Computed values

MACE-MPA-0 (machine-learned potential) predicts that LaScCO (R3m) has a V/N of 15 A^3/atom.
DFT (PBEsol) predicts that PbNbO3 (No. 221) has a D(E) averaged from about 0.2 eV below to about 0.2 eV above E_F of 0.391 states/eV per atom, a modulus of rigidity (Hill average) of 34.16 GPa, a Young's modulus (Voigt–Reuss–Hill average) of 96.84 GPa, a single-crystal elastic constant C11 of 348.1 GPa, a single-crystal elastic constant C12 of 119.8 GPa and a single-crystal elastic constant C44 of 10.43 GPa.
DFT (PBE) predicts that HfNb (No. 221) has a D(E) averaged from about 0.2 eV below to about 0.2 eV above E_F of 1.881 states/eV per atom and an average electron speed at the Fermi level of 4.337 10⁵ m/s.
DFT (r2SCAN) gives AlBNAs (No. 25) a calculated energy gap of 0.0 eV.
CHGNet 0.3.0 (machine-learned potential) gives BiSbS3 (C2) (+3% biaxial strain in the (001) plane) an energy relative to the unstrained structure of 2.248 meV/atom and a half-trace of the in-plane stress tensor (compression negative) of 0.318 GPa.
DFT (r2SCAN) predicts that an atomically thin sheet of PbBr2 has a ΔH_f of -1.2 eV/atom.
DFT (PBEsol) predicts that LaP3O9 (C2221) has a unit-cell parameter a of 8.637 Å, a unit cell dimension b of 11.31 Å, a c-axis lattice parameter of 7.410 Å, a volumetric mass density of 3.450 g cm⁻³ and a nearest-neighbor distance averaged over all atoms of 1.589 Å. Experimentally, it has a = 8.648, b = 11.303, c = 7.397 Å (diffraction, on the paper's own axes). Experimentally, LaP3O9 (amorphous) has a density of 3.26 g/cm³ (melt-quenched glass).
PBE+D3(BJ) gives zinc-blende GaAs (+3% biaxial strain in the (001) plane) a wavenumber of the lowest-lying optical phonon at the Brillouin zone centre (negative if imaginary) of 264.0 cm-1.
DFT (PBE) predicts that Dy3Mn2B3C3 (No. 176) has a unit-cell parameter a of 8.274 Å and a c-axis lattice parameter of 4.922 Å.
DFT (PBEsol) predicts that ordered Cd0.5Zn0.5O (No. 156) has a V/N of 14 A^3/atom.
PBE+D3 predicts that NaAgClBr (No. 160) has a bulk modulus B of 30 GPa.
rev-vdW-DF2 predicts that PbZrBr6 (No. 149) has a bulk modulus B of 11 GPa.
DFT (PBE) gives hcp Ir (-1.5% biaxial strain in the (11-20) plane) (remark: doubtful) an average electron speed at the Fermi level of 5.148 10⁵ m/s.
DFT (PBEsol) predicts that an atomically thin sheet of Zr2VWSe8 (remark: not the ground state) has a unit-cell parameter a of 7.016 Å, a unit cell dimension b of 12.13 Å, a nearest-neighbor distance averaged over all atoms of 2.553 Å, a z_max − z_min of the atomic positions of 3.325 Å, a distance from vanadium to the closest atom in its first coordination shell of 2.524 Å and a maximum first-shell bond length around vanadium of 2.527 Å.
PBE+D3 gives Cd4Hg2SSe5 (No. 156) (+1.6% biaxial strain in the (11-20) plane) a calculated energy gap of 0.0 eV.
SevenNet-l3i5+D3(BJ) (machine-learned potential) gives MgCdZn4O6 (No. 8) a wavenumber of the lowest-lying optical phonon at the Brillouin zone centre (negative if imaginary) of 55.34 cm-1.
MACE-MPA-0 (machine-learned potential) gives CdGeAs4N2 (No. 187) (remark: doubtful: it relaxed to a cell whose proportions differ from the given one's by over 8%) a ΔH_f of 0.5 eV/atom.
PET-MAD-S 1.6 (machine-learned potential) predicts that ordered PbSi1.5Ge2.5 (No. 119) has a wavenumber of the lowest-lying optical phonon at the Brillouin zone centre (negative if imaginary) of 34.96 cm-1.
HSE06@PBE gives Ba3SrTa2O9 (No. 194) a calculated energy gap of 5.7 eV.
DFT (PBEsol) predicts that L12 PdAu3 (No. 221) has a wavenumber of the lowest-lying optical phonon at the Brillouin zone centre (negative if imaginary) of 96.75 cm-1.
GFN1-xTB (tight binding) gives Al6P5As (No. 146) (remark: without LO-TO splitting) a highest phonon wavenumber at q = 0 (without LO–TO splitting) of 387 cm-1.
r²SCAN+D3(BJ) gives t-Se (at 4 GPa) a relative change in volume ΔV/V_0 of -14.92 %.
DFT (LDA) predicts that PbAl2TiO6 (R32) (at 6 GPa) (remark: doubtful) has a conduction-band effective mass of 3.74 m_e.
DFT (PBE) predicts that TiMoN (R3m) has a ΔH_f of -0.8 eV/atom.